Computed values

CoMo₂S₄ (space group C2/m) / r²SCAN / largest atomic moment 1.89 μB / magnetisation 0.00 T / size of the spin polarisation at Fermi level 0.00 % / lead of parallel spins over the best other order -9 meV per magnetic atom [expt.: CoMo2S4 (Cc): ordered moment = 2.14 μB (for Co, at a low temperature, by neutron diffraction, on a powder)]
Mg₂V₃O₈ (space group P6₃mc) / HSE06 (remark: the magnetic order is undecided) / largest atomic moment 0.79 μB / magnetisation 0.26 T / lead of parallel spins over the best other order 0.0 meV per magnetic atom
W3Co2Al (space group P21/m) / r²SCAN (remark: the magnetic order is undecided) / largest atomic moment 2.16 μB / magnetisation 0.26 T / size of the spin polarisation at Fermi level 11 % / lead of parallel spins over the best other order 0.0 meV per magnetic atom
ε-FeO(OH) (space group Pmn21) / r2SCAN+U+rVV10 / largest atomic moment 3.93 μB / magnetisation 0.00 T / lead of parallel spins over the best other order -190 meV per magnetic atom [expt.: FeO(OH) (α (goethite), Pnma): ordered moment = 4 μB (for Fe); FeO(OH) (goethite, Pnma): saturation magnetisation = 0.0025 T (weak moment from uncompensated spins at vacancies)]
NiCr₂ZrO₆ (space group P2₁/c) / r2SCAN+U / largest atomic moment 2.41 μB / magnetisation 0.00 T / lead of parallel spins over the best other order -29.1 meV per magnetic atom
Ni₂O₃ (space group Fddd) / r2SCAN+U / largest atomic moment 1.63 μB / magnetisation 0.00 T / lead of parallel spins over the best other order -11 meV per magnetic atom
IrMoO5 (space group Cmc21) / r2SCAN+rVV10 (remark: the magnetic order is undecided) / largest atomic moment 0.22 μB / magnetisation 0.10 T / size of the spin polarisation at Fermi level 36 % / lead of parallel spins over the best other order 0.0 meV per magnetic atom
V6ZnSn (space group Pm-3) / r²SCAN / largest atomic moment 1.38 μB / magnetisation 0.00 T / size of the spin polarisation at Fermi level 0.00 % / lead of parallel spins over the best other order -51 meV per magnetic atom